Simulation summary

- Na2AcLaSe4 (P2/m): DFT-PBEsol wavenumber of the lowest-lying optical phonon at the Brillouin zone centre (negative if imaginary) 45.35 cm-1, direction-averaged optical dielectric constant 5.896, mean long-wavelength refractive index 2.428
- Bi2S2BrCl (Pmm2): HSE06+D3 unit cell dimension a 4.099 angstrom, cell length b 5.519 angstrom, c-axis lattice parameter 7.977 angstrom, density 5.496 g/cm3, avg. NN distance rNN 2.794 angstrom, mean nearest-neighbour (NN) distance of chlorine for a coordination number of 2 2.760 angstrom
- Ru3Rh (Pmm2): DFT-r2SCAN DOS near EF (about ±0.2 eV) 0.861 states/eV per atom, mean magnitude of the group velocity on the Fermi surface 5.249 10⁵ m/s, orientationally averaged unscreened plasma frequency 7.535 eV, ρ0λ averaged over transport directions 5.361 10⁻¹⁶ Ω m²
- antiperovskite tetracobalt nitride: LAK DOS near EF (about ±0.2 eV) 0.880 states/eV per atom, electron spin polarization in an energy window around EF -88.41 %, maximum local spin moment 2.094 μB; vs observed: Co4N (Pm-3m): ordered moment 1.43 μB (film, for Co, 300 K, XMCD)
- La2RuC (Immm): DFT-HSE06 DOS near EF (about ±0.2 eV) 0.618 states/eV per atom, mean magnitude of the group velocity on the Fermi surface 4.721 10⁵ m/s
- LuPd2Ga2 (I4/mmm): DFT-PBEsol formation energy per atom -0.7 eV per atom
- NaSr2TlCl6 (R3): DFT-r2SCAN total (electronic + ionic) dielectric constant 7
- AgTlGeF6 (P312): DFT-r2SCAN (remark: without LO-TO splitting) highest Γ-point phonon frequency 599 cm-1